DFT results

crystal; symmetry; case; theory; energy of formation [eV per atom]; lab value
Al42C18N18S; P31m; no spin; r2SCAN; -0.66; -
Co2FeSi; Fm-3m; -; r2SCAN; -0.42; formation enthalpy = -154 kJ/mol, or -0.398 eV/atom (powder, 298 K, high-temperature direct synthesis calorimetry)
AgCd2AlO4; Pmn21; -; r2SCAN; -1.63; -
cubic MnNiBi; #216; -; r2SCAN; -0.11; -
orthorhombic BaInP; #62; -; r2SCAN; -0.83; -
orthorhombic Sr2Pt2Sn; #43; -; r2SCAN; -0.94; -
KLaSiO4; Pnma; -; r2SCAN; -3.19; -
CaRuO4; Pbcn; -; r2SCAN; -1.82; -
orthorhombic KDyZnSe3; #63; -; r2SCAN+rVV10; -1.63; -
hexagonal Na3Sr3GaAs4; #186; -; r2SCAN; -1.01; -
orthorhombic TbAl4; #74; -; r2SCAN; -0.38; -
trigonal Mg4HfTa7N12; #162; -; r2SCAN; -1.46; -
rhombohedral Ge3Te4; #166; -; rev-vdW-DF2; -0.06; -
tetragonal Mo9NiSi6; #121; -; r2SCAN; -0.38; -
Sc15IrW16N48; P1; -; r2SCAN; -1.03; -
hexagonal Zr35Ga; #187; non-spin-polarized; r2SCAN; -0.01; -